How well do first-principles methods describe BaErAgS3 (C2/m)?

Volume. Calculations give 24.39 Å³/atom with r2SCANh, 24.66 Å³/atom with DFT-PBE, 24.43 Å³/atom with DFT-HSE06 and 24.42 Å³/atom with DFT-r2SCAN. In the lab it is 24.02 Å³/atom (diffraction).